Calculated properties

Formula; Symmetry; Theory; Result; experiment
rubidium sodium cadmium oxide RbNaCdO2; C2/c; r2SCAN; E_form -1.31 eV/atom; -
hafnium zirconium iodide HfZrI4; P2/m; PBE; calculated band gap 0.00 eV; -
potassium neptunium telluride KNpTe2; R-3m; PBE; "volumetric mass density 5.88 g/cc; ΔE vs. competing phases -68 meV atom⁻¹; cohesion energy 3.65 eV/atom; total density of states (TDOS) at E_F 1.46 per eV per atom"; -
Cd3Si13P12Cl10; P31m; r2SCAN+rVV10; "modulus of elasticity in shear 15 GPa; tensile modulus 39 GPa"; -
intermetallic Y6OsCdZn; Immm; r2SCAN; "maximum local moment m_max 0.06 Bohr magnetons; magnetization 0.03 T; magnitude of the spin polarization at the Fermi level 1 %; energy change from FM to the most stable non-FM ordering 2 meV per magnetic atom"; -
Rb3Mn2As2F13; C2/m; r2SCAN+U; volumetric mass density 4.00 g/cc; -
strontium calcium hafnium oxide SrCaHf2O6; R3; r2SCAN; "volumetric mass density 6.84 g/cc; ΔE vs. competing phases 59 meV atom⁻¹; cohesion energy 6.96 eV/atom"; -
strontium cobalt nitride SrCoN; Cmcm; r2SCAN; "maximum local moment m_max 1.51 Bohr magnetons; magnetization 0.00 T; magnitude of the spin polarization at the Fermi level 0.0 %; energy change from FM to the most stable non-FM ordering -4 meV per magnetic atom"; -
ThCl2F2; Pnma; r2SCAN+rVV10; magnetic moment per atom 0.00 μB per atom; -
barium iridium tantalum sulfide Ba2IrTaS6; P-3m1; r2SCAN+rVV10; V/N 23.0 Å^3/atom; -
intermetallic TiPd2Zn; I4/mmm; r2SCAN; V/N 14.6 Å^3/atom; -
B8 barium oxide; -; r2SCANh; calculated band gap 3.65 eV; BaO (Fm-3m): band gap 4.2 eV (single crystal)
manganese ruthenium oxide MnRuO4; Cmmm; r2SCAN+U; "maximum local moment m_max 2.84 Bohr magnetons; magnetization 0.20 T; magnitude of the spin polarization at the Fermi level 73 %"; -
magnesium zinc telluride MgZn3Te4; P-4m2; r2SCAN+rVV10; calculated band gap 2.00 eV; MgZn3Te4 (alloy, F-43m): band gap 2.4 eV (UV-vis-NIR transmittance)
Hg8Br3Cl; Cm; r2SCAN+D3; "volumetric mass density 9.39 g/cc; ΔE vs. competing phases 12 meV atom⁻¹"; -
sodium iridium oxide Na2IrO4; C2/c; r2SCAN; "volumetric mass density 5.64 g/cc; ΔE vs. competing phases -11 meV atom⁻¹; cohesion energy 4.23 eV/atom"; -